## PbAlF5 [I4/m]
r2SCAN meta-GGA results
average volume per atom: 13.1 A^3/atom

## Ga3Ni4Ba2Ge [P-4m2, No. 115]
r2SCAN meta-GGA results
ε′(633 nm): -6.9
imaginary permittivity ε″ at 633 nm: 12

## Rh2MgY3 [P4/mmm, No. 123]
r2SCAN meta-GGA results
mean Bader charge on yttrium atoms: 1.47 e
mean Bader charge on magnesium atoms: -0.44 e
mean Bader charge on rhodium atoms: -1.99 e

## GaFe3Zr3Ge2 [P-62m, No. 189]
r2SCAN meta-GGA results
Drude plasma energy ħΩ_p: 1.97 eV
square root of the mean-square Fermi velocity: 1.92 ×10⁵ m/s
electrical resistivity times electron MFP: 26.1 ×10⁻¹⁶ Ω m²
ħω_p,min: 1.86 eV
largest principal plasma frequency: 2.17 eV
ρ × λ (best axis): 21.2 ×10⁻¹⁶ Ω m²

## AuNi3La2As4 [P-4m2, No. 115]
r2SCAN meta-GGA results
density of states at the Fermi energy: 0.40 per eV per atom

## La2CaSe3 [Immm, No. 71]
HSE06 hybrid DFT results
calculated band gap: 0.00 eV

## LaCo2Ga2 [Fmmm]
r2SCAN meta-GGA results
density of states at the Fermi energy: 0.43 per eV per atom

## Ba3Si6O12N2 [P-3, No. 147]
r2SCAN meta-GGA results
N 2p PDOS per atom integrated over occupied states: 4.7
normalized first moment of the occupied N 2p projected density of states about the VBM: -3.22 eV

## Cr2N [P21/c, No. 14]
r2SCAN meta-GGA results
net magnetic moment μ: 0.00 μB per atom

## CoSc2 [I4/mcm, No. 140]
r2SCAN meta-GGA results
Sc 3d PDOS per atom integrated over occupied states: 1.9
band center ε_3d − E_F of occupied Sc states: -1.57 eV
Co 3d PDOS per atom integrated over occupied states: 8.0
band center ε_3d − E_F of occupied Co states: -1.82 eV

## C10H10O12Zn2 [P21/c]
r2SCAN+rVV10 results
zz component of the Zn electric-field-gradient tensor in its principal axis system: -2.49 ×10²¹ V/m²
(V_xx − V_yy)/V_zz at the Zn site: 0.92
magnitude of C_Q(Zn): 7.36 MHz
highest pure quadrupole resonance frequency of zinc: 1.97 MHz

## LiLuP2S6 [C2/c]
r2SCAN+rVV10 results
effective hole mass along a direction 19° from the a axis: 1.3 mₑ
hole effective mass at 19° from the normal to the ab plane: 3.6 mₑ
hole effective mass along b: 6.7 mₑ

## C12H11N3O3 [P-1, No. 2]
r2SCAN+rVV10 results
N 2p PDOS per atom integrated over occupied states: 3.2
normalized first moment of the occupied N 2p projected density of states about the VBM: -4.52 eV

## Cu2HfSi2 [I4/mmm, No. 139]
r2SCAN meta-GGA results
elastic modulus c11: 235 GPa
elastic modulus c12: 117 GPa
elastic modulus c13: 121 GPa
elastic modulus c33: 256 GPa
elastic modulus c44: 75.9 GPa
elastic modulus c66: 85.8 GPa

## AgCrTiS4 [P21/m]
HSE06 hybrid DFT results
calculated band gap: 0.00 eV

## Pu2TlBr6 [P-31m, No. 162]
HSE06 hybrid DFT results
calculated direct gap E_g^dir: 0.65 eV

## Cu2TeS [P-4m2]
r2SCAN meta-GGA results
compression modulus: 76 GPa

## Ni(OH)2 [Cm]
HSE06 hybrid DFT results
maximum absolute local magnetic moment on Ni (atomic-sphere integration): 1.71 Bohr magnetons
measured: Ni(OH)2 (beta, brucite type, P-3m1): ordered moment = 2 μB (powder, for Ni, neutron diffraction)

## Ba3Zn4Sn2 [C2/m]
r2SCAN meta-GGA results
electronic density of states N(E_F) with SO coupling: 0.43 per eV per atom

## CrNaF6 [P-1, No. 2]
r2SCAN+U results
minimum Cr–F interatomic distance: 1.76 angstrom
minimum Na–F interatomic distance: 2.27 angstrom

## NbRbCl6 [C2/c, No. 15]
r2SCAN+rVV10 results
energy separation ΔE to the next valence band: 0.00 eV

## Na2Co(SO4)2·4H2O [P21/c]
r2SCAN+U shifted to the HSE06 gap results
refractive index (589 nm, 28° from c): 1.54
589 nm refractive index along an indicatrix axis inclined at 38° to a: 1.55
refractive index along the b axis at 589 nm: 1.56
measured: refractive index = 1.509 (at 589 nm, least principal value)

## Zr4PdGe [P4/mcc]
r2SCAN meta-GGA results
magnitude of C_Q(Pd): 99.9 MHz
highest pure quadrupole resonance frequency of palladium: 30.0 MHz
zz component of the Ge electric-field-gradient tensor in its principal axis system: 13.3 ×10²¹ V/m²
(V_xx − V_yy)/V_zz at the Ge site: 0.00
magnitude of C_Q(Ge): 62.9 MHz
highest pure quadrupole resonance frequency of germanium: 10.5 MHz

## RaAu2O4 [I41/a]
r2SCAN meta-GGA results
energy separation ΔE to the next valence band: 0.00 eV